DFT results

HfSnO4 (R-3m) by HSE => theoretical lowest direct bandgap 4.194 eV
WVS2Se2 (P3m1) by rev-vdW-DF2 => density of electronic states g(E) within roughly 0.2 eV on either side of the Fermi level 0.289 states/eV per atom, spin polarisation of the electronic states near the Fermi level -39.19 %, highest spin moment of any atom 0.730 μ_B
In2GaAlO6 (R3), +0.8% biaxial strain in the (0001) plane by GGA-PBE => volume 11.4 Å^3/atom
ordered GeS0.5Te0.5 (Pm) by WC => volume 24.6 Å^3/atom
ordered Ge0.25Si0.75O2 (Cmmm) by rev-vdW-DF2 => effective mass of electrons 0.41 m₀
WSnSe4 (P3m1), on the lattice of WSnS4 by rVV10 => theoretical E_g 0.00 eV
Ag3In4Sn (Pm), +1% uniaxial strain along [001] by GGA-PBEsol => theoretical E_g 0.00 eV
ordered Mg0.5Cd0.5Te (I-42d) by HSE06@PBE => theoretical lowest direct bandgap 2.336 eV
Gd3Ni4Si4 (Immm) by PBE+U => E_form -0.71 eV/atom
WNbCN (P4/mmm) by GGA-PBE => bulk modulus B_0 335 GPa
PbFe2HfO6 (P4/mmm), at 6 GPa by GGA-PBEsol (remark: doubtful) => magnetization M 0.33 μB per atom
La2Co2Sn (Cmce) by GGA-PBE => E_form -0.28 eV/atom
Mn3IrN (Pm-3m), +0.5% biaxial strain in the (001) plane by GGA-PBEsol (remark: doubtful) => volume 10.3 Å^3/atom [experiment: unstrained Mn3IrN (Pm-3m): volume 11.98 Å³/atom (diffraction)]
ordered Mg0.5Zn0.5Se (P3m1) by PBE0@PBE => theoretical E_g 3.22 eV
ordered Ge0.2Si0.8 (R3m), -2% uniaxial strain along [0001] by GFN1-xTB (tight binding) => volume 22.2 Å^3/atom
ordered MnSe0.5Te0.5 (P-6m2) by PET-OMat-S (machine-learned potential) => elastic stiffness constant C44 21.29 GPa
CsCu2Br3 (Cmcm) by PET-OMat-S (machine-learned potential) (remark: without LO-TO splitting) => ω_max(Γ) 170 1/cm
Hf2AgCd (P4mm), +1.5% biaxial strain in the (001) plane by GGA-PBE (remark: doubtful: differences from other cells or methods may come from unequal k-meshes, smearings or other settings; without LO-TO splitting) => ω_max(Γ) 156 1/cm
Zr2NiZnGe2 (Immm), -2.4% biaxial strain in the (010) plane, other dimensions held by GGA-PBE => density of electronic states g(E) within roughly 0.2 eV on either side of the Fermi level 0.415 states/eV per atom, strain energy 19.70 meV per atom, avg. in-plane stress (+ = tension) -8.275 GPa
LaScO3 (P3m1) by r²SCAN => m_h* (harmonic average over directions) 2.027 m₀
GeSi5 (P3m1) by r²SCAN => VRH shear modulus G 67.66 GPa, polycrystalline Young's modulus (Hill) 163.5 GPa, elastic stiffness constant C11 191.8 GPa, elastic stiffness constant C12 49.22 GPa, elastic stiffness constant C13 39.20 GPa
SrCoSO2 (P4/mmm) by PET-OMat-S (machine-learned potential) => VRH shear modulus G 21.14 GPa, polycrystalline Young's modulus (Hill) 58.59 GPa, elastic stiffness constant C11 134.2 GPa, elastic stiffness constant C12 130.5 GPa, elastic stiffness constant C13 35.20 GPa, elastic stiffness constant C33 127.6 GPa
Pb2AlTaO6 (P4/mmm) by TPSS => theoretical E_g 1.49 eV
ordered Na0.4Li0.6F (I4/mmm), -3% biaxial strain in the (001) plane by PET-MAD-S 1.6 (machine-learned potential) => strain energy 8.311 meV per atom, avg. in-plane stress (+ = tension) -4.781 GPa